Crystal; Space group; Case; observed; Method; Remark; Result
Ni4CaO8; No. 166; -0.5% uniaxial deformation along [0001]; -; HSE06 hybrid DFT; -; atomic volume 11.8 Å^3/atom
KNaRb2H4; No. 65; -; -; PET-OMAD-S (machine-learned potential); -; ΔH_f -0.15 eV/atom
ordered ScAl0.5In0.5; No. 225; -; -; SevenNet-0 (machine-learned potential); -; lowest zone-center optical phonon frequency (negative if imaginary) 109.5 1/cm
Pd2Ti; No. 139; -2% uniaxial deformation along [001]; -; DFT (PBEsol); -; atomic volume 14.8 Å^3/atom
Cs2SCl6; Fm-3m; -; -; mBEEF; -; atomic volume 32.1 Å^3/atom
In6Au2AgNi3; No. 148; (0001) biaxial strain, ε = +4.5%; -; HSE06 hybrid DFT; -; atomic volume 21.1 Å^3/atom
Ca2Sb; No. 129; -; Ca2Sb (I4mm): volume 30.04 Å³/atom (diffraction); HISS; -; atomic volume 31.8 Å^3/atom
AuLaSrS3; No. 63; -; -; vdW-DF; doubtful: it includes the strain energy of another functional's geometry; ΔH_f -1.80 eV/atom